{"formula": "Ge₂O₈SiSn", "sg": "P1̄, #2", "xc": "MACE-MPA-0 (machine-learned potential)", "formation energy [eV per atom]": -1.98}
{"formula": "M'-O₄TaY", "case": "(010) surface plane, slab thickness = 11.1 Å", "xc": "DFT (PBE)", "surface energy [J/m²]": 0.59}
{"formula": "C₃GeSi₄", "sg": "P4̄3m, #215", "case": "neutral interstitial C, 32 atoms/cell", "xc": "DFT-LDA", "remark": "doubtful", "density of states within about 0.4 eV of the Fermi level [states/eV per atom]": 0.194}
{"formula": "CaCl2", "sg": "R-3m", "case": "sheet, 1 layer", "xc": "DFT-LDA", "ionization energy [eV]": 8.22}
{"formula": "AlGaNP", "sg": "P3m1, #156", "case": "Si-on-Ga substitution (next to 4 N), 1 out of 8", "xc": "DFT (PBEsol)", "lattice constant a [Å]": 3.639, "lattice constant c [Å]": 11.37, "mean distance from the doped site to its 4 nearest neighbours [Å]": 1.768, "change in volume per atom [%]": 5.021}
{"formula": "hcp Al", "sg": "P6₃/mmc, #194", "case": "(101̄0) surface plane, slab thickness = 14.8 Å", "xc": "r2SCAN meta-GGA", "work function [eV]": 4.30, "expt.": "Al (phase not stated): work function 4.41 eV (one particular crystal face)"}
{"formula": "WMo7N8", "sg": "Pmm2", "case": "neutral N interstitial, 32-atom cell, from the pure elements", "xc": "DFT (PBEsol)", "formation energy [eV]": 3.11}
{"formula": "WHfSTe3", "case": "Ta substituting for Hf in a sheet, 25% Ta", "xc": "r2SCAN meta-GGA", "density of states within about 0.4 eV of the Fermi level [states/eV per atom]": 0.420}
{"formula": "Bi5SbTe9", "sg": "Cm", "case": "sheet, 1 layer", "xc": "r²SCAN+D4", "electron affinity [eV]": 4.29}
{"formula": "CuLaOSe", "sg": "P4/nmm, #129", "xc": "PBE+D3", "volume [Å³ per atom]": 18.1, "expt.": "volume 18.19 Å³/atom (diffraction)"}
{"formula": "Hf₄S₃Se₅", "sg": "Cm, #8", "case": "freestanding sheet, N = 2 layers", "xc": "HSE06@PBE", "theoretical smallest direct gap [eV]": 1.405}
{"formula": "Cu", "case": "(0001) film, about 8 Å thick, with Pd for the outermost Cu", "xc": "r2SCAN meta-GGA", "density of states within about 0.2 eV of the Fermi level [states/eV per atom]": 0.390}
{"formula": "C₄GeSi₃", "sg": "P3m1, #156", "xc": "DFT (PBEsol)", "lattice constant a [Å]": 3.116, "lattice constant c [Å]": 10.20}
{"formula": "CsI₆RbSn", "sg": "F4̄3m, #216", "case": "Te-on-I substitution, doped with 16.7% tellurium", "xc": "DFT (PBE)", "remark": "doubtful: the moment doesn't fit the electron count, so bands are partly filled on this k-mesh", "net spin moment of the cell [μB]": 0.823, "largest spin moment on one atom [μB]": 0.278}
{"formula": "Bi2Sb2S3Se3", "sg": "Cm", "xc": "DFT-LDA", "theoretical widest gap near the Fermi level [eV]": 0.227, "theoretical gap between filled and empty levels [eV]": 0.227}
{"formula": "CdSe₅Zn₄", "sg": "Cm, #8", "xc": "PBE0@PBE", "theoretical band gap [eV]": 2.59, "expt.": "Cd0.2Zn0.8Se (alloy, zincblende, F-43m): band gap 2.37 eV (film, 300 K, spectroscopic ellipsometry)"}